Simulation summary

We ran HISS on a (001) slab of gold bismuth oxide (AuBiO2) (thickness t ≈ 12 Å (ordered-cell indices)) and found that its electron affinity is 2.96 eV.
We ran optB88-vdW on the (0 1 0) surface of In5N2P3 (space group Cm, no. 8) (slab thickness = 3.9 Å) and found that its electron affinity is 3.80 eV.
We ran r2SCAN+SOC on strontium lanthanum iridium germanide (SrLaIr4Ge4) (space group P4/mmm, no. 123) and found that its N(E) within ~0.4 eV of EF is 0.356 states/eV per atom.
When the (0 1 0) surface of strontium rhodium boride (SrRh2B2) (space group Fddd, no. 70) (slab thickness = 7.0 Å) is calculated with r²SCAN, the workfunction is 3.76 eV.
We ran HSEsol on the (1 1 0) surface of Pb2Sn4S3Se3 (space group P2/m, no. 10) (slab thickness = 7.2 Å) and found that its VBM depth below vacuum is 5.22 eV.
When Au2Rh2Ge2Se7S (space group Cm, no. 8) is calculated with MACE-MPA-0 (machine-learned potential), the Voigt–Reuss–Hill shear modulus is 21.26 GPa, the polycrystalline Young's modulus (Hill) is 58.27 GPa, the Γ-point frequency of the computational cell's topmost phonon branch is 306.6 cm⁻¹, the formation energy referenced to the Imma phases of AuRhGeS4 and AuRhGeSe4 is -1.333 meV per atom, the Voigt-Reuss-Hill Poisson ratio ν_VRH is 0.370 and the polycrystalline longitudinal sound velocity is 3.777 km/s.
We ran HSE06 on the (11-20) surface of Co-Pd-Ni compound CoPd4Ni3 (space group P3m1, no. 156) (slab thickness = 5.3 Å) and found that its calculated band gap is 0.00 eV.
We ran PBEsol on Al on the Mg site (Al_Mg) in Ca-Mg-Cu compound CaMgCu (space group Pbcm, no. 57) (substituted fraction x = 1/8) and found that its substitutional energy is -0.47 eV.
When the (0 1 0) surface of Nb-Ru-Ni-Al compound NbRu3Ni2Al4 (space group Amm2, no. 38) (slab thickness = 4.2 Å) is calculated with r2SCAN-L, the calculated band gap is 0.00 eV.
When the (11-20) surface of CaCuAs (space group P-6m2) (6.1 Å film) is calculated with r2SCAN+rVV10 (remark: doubtful: it includes the strain energy of another functional's geometry), the surface formation energy is 1.26 J m-2.
When a neutral vacant Ga site (Va_Ga) (site 6 of 6) in InGa6P3As4 (space group P1, no. 1) (28-atom supercell, referenced to the pure elements) is calculated with TM (remark: doubtful: it includes the strain energy of another functional's geometry), the formation enthalpy is 3.59 eV.
We ran TASK on a (10-10) slab of palladium gold antimonide (PdAuSb2) (~15 Å thick) and found that its N(E) within ~0.2 eV of EF is 0.422 states/eV per atom.
We ran r2SCAN-L on Ti substituting for V in MgCuVO4 (space group Cmcm) (1 in 6) and found that its total magnetic moment per cell is 1 Bohr magnetons and its highest spin moment of any atom is 0.208 Bohr magnetons.
When Zn substituting for Au (next to 6 Ag and 6 Au) in Au7Ag2 (space group P-31m) (1 in 21) is calculated with r²SCAN (remark: doubtful), the substitutional energy is -0.07 eV.
When the (0 1 0) surface of strontium disulfide (SrS2) (space group C2/c, no. 15) (slab thickness = 9.0 Å) is calculated with r2SCAN+rVV10, the electron affinity is 2.88 eV.
When Pd on the Ag site (Pd_Ag) in silver tetracyanoborate (AgBC4N4) (space group P-43m, no. 215) (substituted fraction x = 1/4) is calculated with r²SCAN, the average distance from the dopant site to its 4 nearest neighbors is 2.127 Å and the relative change in mean atomic volume is -5.097 %.
When the (11-20) surface of PtPd (space group P-6m2) (4.1 Å film) is calculated with r²SCAN, the surface formation energy is 2.00 J m-2.
We ran PBEsol on Cd on the Sb site (Cd_Sb) (5-fold site) in strontium iridium tin antimonide (Sr2Ir4SnSb3) (space group C222, no. 21) (substituted fraction x = 1/9) and found that its substitutional energy is 1.59 eV.
When CuAlSeTe (space group I212121, no. 24) is calculated with PBEsol, the ΔHf is -0.43 eV atom⁻¹.
When Li on the Ag site (Li_Ag) (site 2 of 2) in AuAg2GeSe4 (space group I-4, no. 82) (substituted fraction x = 1/8) is calculated with OFR2 (remark: doubtful: it includes the strain energy of another functional's geometry), the substitutional energy is -1.76 eV.
We ran TM on the (1 1 1) surface of copper phosphide (Cu2P) (space group Fm-3m, no. 225) (slab thickness = 6.2 Å) and found that its calculated band gap is 0.00 eV.
We ran HSE06 on a neutral vacant S site (Va_S) in La3N2S (space group P-3m1, no. 164) (24-atom supercell, referenced to the pure elements) (remark: doubtful: it includes the strain energy of another functional's geometry) and found that its formation enthalpy is 4.90 eV.
We ran HSE06 on Ta on the Nb site (Ta_Nb) (site 3 of 5) in Nb-V-Sn compound Nb14VSn (space group P4/mmm, no. 123) (substituted fraction x = 1/28) and found that its N(E) within ~0.4 eV of EF is 0.912 states/eV per atom.
Experimentally, Ca3Al2Si2 (Immm) has a = 4, b = 4.576, c = 18.24 Å (diffraction, on the paper's own axes). We ran r²SCAN on calcium aluminum silicide (Ca3Al2Si2) (space group Immm, no. 71) and found that its a is 4.083 Å, its b-axis length is 4.548 Å, its lattice parameter c is 18.45 Å, its mass density is 2.232 g cm⁻³, its ⟨dNN⟩ is 2.780 Å and its min. internuclear distance is 2.469 Å.